At the DFT-r2SCAN level, Mg2 Sb2 Te5 (P-3m1) shows a calculated band gap Eg of 0.77 eV.
At the r2SCAN+rVV10 level, As2 Se2 Si1 Zn3 (P-4m2) shows a calculated band gap Eg of 0.91 eV.
According to DFT-r2SCAN, C2 Ca2 Re1 (Pnma) has a calculated band gap Eg of 0.00 eV.
At the an optimally tuned hybrid with spin-orbit coupling level, PbGa2O5 (P21/c) shows a calculated band gap Eg of 2.83 eV.
At the DFT-HSE06 level, Cu4 La1 O8 Rb1 (Pban) shows a calculated band gap Eg of 2.26 eV.
At the DFT-HSE06 level, Hf2 N4 Zr1 (Cmcm) shows a calculated band gap Eg of 0.75 eV.
At the r2SCANh level, Ag1 Br6 Cu1 Hg1 Zn1 (C2) shows a calculated band gap Eg of 1.81 eV.
According to r2SCAN+rVV10, Ba1 Ge2 Se4 Te1 (I4122) has a calculated band gap Eg of 1.09 eV.
At the DFT-HSE06 level, ordered Mg0.5Cd0.5Se0.25S0.75 (R3m) shows a calculated band gap Eg of 2.21 eV.
According to GW (G0W0 from r2SCAN), titanium pyrophosphate (Pc) (start: r²SCAN) has a calculated band gap Eg of 6.48 eV.
At the DD-RSH-CAM with spin-orbit coupling level, Ge1 O6 Pb1 Ti2 (R3) shows a calculated band gap Eg of 2.90 eV.
According to r2SCAN+rVV10, mercury telluride (Pa-3) has a calculated band gap Eg of 0.00 eV. As measured, HgTe (F-43m) has a band gap of 0.0 eV (300 K).
At the DFT-HSE06 level, B2 C1 S1 (I-42d) shows a calculated band gap Eg of 2.22 eV.
According to DFT-HSE06, F6 N1 O1 Sb1 (P1) has a calculated band gap Eg of 5.24 eV.
At the DFT-HSE06 level, Cd1 Cu1 S2 Tl1 (I-4m2) shows a calculated band gap Eg of 1.68 eV.
At the DFT-r2SCAN level, Gd2MoO6 (C2/c) shows a calculated band gap Eg of 2.42 eV. As measured, it has a band gap of 3.28 eV (powder, absorption edge from reflection spectrum).
At the DD-r2SCANH with spin-orbit coupling level, Cs1 S6 Sn4 Tl3 (P-1) shows a calculated band gap Eg of 1.81 eV.
At the DFT-HSE06 level, Al2 As1 Ge1 K1 (P-3m1) shows a calculated band gap Eg of 0.65 eV.
According to DFT-r2SCAN, Eu2Cu9In8 (R-3m) has a calculated band gap Eg of 0.00 eV.
According to HSE06+D3, Bi1 Ge1 Se3 (R-3) has a calculated band gap Eg of 0.71 eV.
According to DFT-HSE06, antifluorite lithium telluride has a calculated band gap Eg of 3.18 eV.
At the DFT-HSE06 level, Ca2 Mo1 O5 (C2) shows a calculated band gap Eg of 4.55 eV.
At the DFT-r2SCAN level, Heusler LiAg2Sn (Fm-3m) shows a calculated band gap Eg of 0.00 eV.
At the DFT-HSE06 level, N1 Tc2 (P63/mmc) shows a calculated band gap Eg of 0.00 eV.